Simulation summary

monoclinic LaSc3I4Br4 (No. 8); rVV10; density of states within about 0.4 eV of the Fermi level 0.810 states/eV per atom; highest zone-centre vibration of the computed cell 230.2 cm⁻¹
orthorhombic CdTiAlGa (No. 25); DFT-PBEsol; density of states within about 0.4 eV of the Fermi level 0.381 states/eV per atom
tetragonal TaPt4Zn3 (No. 123), neutral V_Pt defect (next to 4 Pt, 4 Ta and 4 Zn), 32-atom cell; HISS; density of states within about 0.4 eV of the Fermi level 0.272 states/eV per atom
D022 niobium trialuminide, Hf_Al defect (site 1 of 2), 1 in 27; r²SCAN+D3(BJ)-ATM+SOC; density of states within about 0.4 eV of the Fermi level 0.175 states/eV per atom
orthorhombic Hf3InN (No. 63), neutral V_Hf defect (15-fold site), 30-atom cell; DFT-PBEsol; density of states within about 0.4 eV of the Fermi level 0.556 states/eV per atom
monoclinic CaAg8Zn4 (No. 12); DFT-r2SCAN; density of states within about 0.4 eV of the Fermi level 0.327 states/eV per atom
hexagonal barium disilicide (No. 191), neutral Zn_i defect, 36-atom cell; r²SCAN+SOC; density of states within about 0.4 eV of the Fermi level 0.476 states/eV per atom
rhombohedral nickel carbide, Ta_Ni defect, 4.17% Ta; DFT-PBEsol; density of states within about 0.4 eV of the Fermi level 0.599 states/eV per atom
C15 TaV2 (No. 227), Sc_Ta defect, 1 in 8; DFT-PBEsol; density of states within about 0.4 eV of the Fermi level 1.438 states/eV per atom
YMnCrSi2 (I-4m2), Ti substituting for Mn, 1 in 5; DFT-PBEsol; density of states within about 0.4 eV of the Fermi level 0.766 states/eV per atom; net spin moment of the cell 0.028 μB; largest spin moment on one atom 2.165 μB; spin polarisation near the Fermi level -4.60 %
rhombohedral Ti7PtC5 (No. 166), middle pair; HSE03; density of states within about 0.4 eV of the Fermi level 0.423 states/eV per atom
La2Au4ZnGa3 (P-4m2), Cd substituting for Ga (5-fold site), 1 in 12; DFT-r2SCAN; density of states within about 0.4 eV of the Fermi level 0.525 states/eV per atom
tetragonal V2Ir9Zn (No. 123), Cu_Zn defect, 1 in 4; DFT-r2SCAN; density of states within about 0.4 eV of the Fermi level 0.739 states/eV per atom
tetragonal Ca2PdIn8 (No. 123), Ti_Ca defect, 25% Ti; OFR2; density of states within about 0.4 eV of the Fermi level 0.418 states/eV per atom
orthorhombic CsUTiTe5 (No. 51), neutral V_Cs defect, 32-atom cell; DFT-r2SCAN; density of states within about 0.4 eV of the Fermi level 0.520 states/eV per atom; spin polarisation near the Fermi level 43.71 %; net spin moment of the cell 9.426 μB; largest spin moment on one atom 2.104 μB
tetragonal Sr2AuCu3Sn4 (No. 115), neutral V_Sr defect, 30-atom cell; DFT-HSE06; density of states within about 0.4 eV of the Fermi level 0.373 states/eV per atom
tetragonal CeRuSi3 (No. 107); r²SCAN+SOC; density of states within about 0.4 eV of the Fermi level 1.224 states/eV per atom
orthorhombic Zr3AuC (No. 63); r²SCAN+SOC; density of states within about 0.4 eV of the Fermi level 0.597 states/eV per atom
MnCo2Ge (Fm-3m); MVS; density of states within about 0.4 eV of the Fermi level 0.535 states/eV per atom; spin polarisation near the Fermi level -1.09 %; largest spin moment on one atom 3.318 μB; vs lab value: ordered moment 3.25 μB (for Mn, XMCD)
orthorhombic Ru4BeSn7 (No. 74), far pair; DFT-PBEsol; density of states within about 0.4 eV of the Fermi level 0.662 states/eV per atom
orthorhombic ordered W1.5Mo1.5Al (No. 25); r²SCAN+SOC; density of states within about 0.4 eV of the Fermi level 0.405 states/eV per atom
orthorhombic Hf5ZrC3N3 (No. 38); DFT-PBEsol; density of states within about 0.4 eV of the Fermi level 0.226 states/eV per atom
orthorhombic ZrTiZnGa (No. 22); DFT-r2SCAN; density of states within about 0.4 eV of the Fermi level 0.718 states/eV per atom
hexagonal ordered NbW0.5Mo0.5Se4 (No. 187), neutral W_Nb defect, 36-atom cell; r²SCAN+D3(BJ)-ATM; density of states within about 0.4 eV of the Fermi level 0.367 states/eV per atom